First-principles data

At the r2SCAN meta-GGA level, MgS (space group R3m) (temperature: 300 K) shows a third-order force as a percentage of the second-order force for classical thermal displacements of 21, a four-phonon percentage of the total scattering rate of heat-carrying phonons of 12 and a percentage contribution of tunneling to thermal conductivity of 1. In the lab, Al2O3 (corundum, R-3c) shows a highest zone-centre phonon of 751 cm⁻¹ (ceramic, Raman backscattering). According to r2SCAN meta-GGA, Al2O3 (space group Pbcn) (remark: without LO-TO splitting) has a highest phonon wavenumber at q = 0 (without LO–TO splitting) of 814 cm^-1. According to HSE06 hybrid DFT, p-type transport in CsPrS<sub>2</sub> (space group R-3m) has a maximum S²σ/τ at 300 K for abs(S) ≥ 100 μV/K of 17 ×10¹⁰ W/(m K² s). At the r²SCAN + spin-orbit coupling level, free carriers (electrons) in Ga<sub>2</sub>Te<sub>5</sub> (space group I4/m) (remark: The undoped crystal's own electrons and holes change the coefficient by 10 μV/K or more up to 10¹⁸ per cm³ at 900 K, and the second set's often at heavier doping and lower temperature too. Those values hang on the gap, and on giving electrons and holes the same relaxation time. r2SCAN usually makes a gap too narrow. HSE06 gives these bands a gap of 1.44 eV) shows a maximum S²σ/τ at 300 K for abs(S) ≥ 100 μV/K of 12 ×10¹⁰ W/(m K² s) and a maximum S²σ/τ at 600 K for abs(S) ≥ 100 μV/K of 45 ×10¹⁰ W/(m K² s).